Q: What does AM05 give for cubic ZrN ((001) biaxial strain, ε = +1.5%)?
A: The lowest optical phonon at the zone centre (negative if imaginary) is 458.7 cm⁻¹.

Experimentally, Sr2NiWO6 (I4/m) at ambient pressure has a volume of 12.22 Å³/atom (diffraction).
Task: estimate the PBE result for cubic Sr2NiWO6 (at a pressure of 2 GPa).
Answer: volume 12.4 Å³ per atom

Q: What does MACE-MPA-0 (machine-learned potential) give for trigonal Hg2Zn2S3Se (space group No. 156)?
A: The elastic constant C44 is 17.01 GPa, the Poisson's ratio (Hill average) is 0.334, the longitudinal speed of sound in a polycrystal is 3.654 km/s, the transverse speed of sound in a polycrystal is 1.823 km/s and the elastic Debye temperature is 209.8 K.

Task: estimate the PET-OMat-S (machine-learned potential) result for hexagonal VN (space group No. 194) ((0001) biaxial strain, ε = -1%).
Answer: lowest optical phonon at the zone centre (negative if imaginary) 238.9 cm⁻¹